First-principles data

We ran r2SCAN meta-GGA on CaMg2Bi2 (space group P-3m1) and found that its hole effective mass (harmonic mean over directions) is 0.155 m_e. As measured, it has a hole mass of 0.46 m_e (single crystal, density-of-states mass from room-temperature Seebeck and Hall data).
We ran SevenNet-l3i5+D3(BJ) (machine-learned potential) on rhombohedral Ga5As2Sb3 (space group R3m) ((0001) biaxial strain, ε = +1%) and found that its elastic strain energy is 1.631 meV per atom and its mean in-plane normal stress in the tension-positive convention is 0.991 GPa.
When triclinic HfTiBr5Cl3 (space group P1) ((001) biaxial strain, ε = -3%) is calculated with PBE+D3(BJ), the a-axis length is 6.015 Å, the lattice parameter b is 6.169 Å, the lattice constant c is 7.861 Å, the crystal density is 4.322 g/cm³, the ⟨d_NN⟩ is 2.400 Å and the min. Cl–1NN distance is 2.189 Å.
When orthorhombic HfWTi2O8 (space group Cmmm) is calculated with DFT (PBEsol), the magnetic moment per atom is 0.10 μB/atom.
When a two-dimensional crystal of carbon (uniaxial strain of +1.2% in the sheet plane, transverse to the shortest primitive vector) is calculated with SCC-DFTB+LJ (tight binding) (remark: without LO-TO splitting), the highest optical phonon frequency at Γ is 1760 cm^-1.
When triclinic sodium manganese(III) oxide (space group P-1) is calculated with B3LYP, the magnetic moment per atom is 0.00 μB/atom.
When anti-NiAs-type niobium(III) nitride (ε_[1-100] = +0.8%, uniaxial) is calculated with LAK, the calculated band gap E_g is 0.00 eV. In the lab, unstrained NbN (Fm-3m) shows a band gap of 0 eV (a metal, no gap).
We ran DFT (PBEsol) on Y2Fe2O3S3 (space group P-4m2) and found that its magnetic moment per atom is 0.43 μB/atom.
When monoclinic TaMo5N6 (space group C2/m) is calculated with DFT (PBE), the V/N is 10.2 Å^3/atom.
We ran DFT (PBEsol) on orthorhombic PtFeCoNi (space group Pmm2) and found that its magnetic moment per atom is 1.35 μB/atom. Measurements on PtFeCoNi (alloy, Fm-3m) find a saturation moment per atom of 1.452 μB (50 K, isothermal magnetization).
We ran SevenNet-0 (machine-learned potential) on tetragonal InAgO (space group P-42m) and found that its V/N is 20.9 Å^3/atom.
We ran r2SCAN meta-GGA on orthorhombic lithium orthoantimonate (space group Pmn2_1) and found that its CBM effective mass is 0.57 m_e.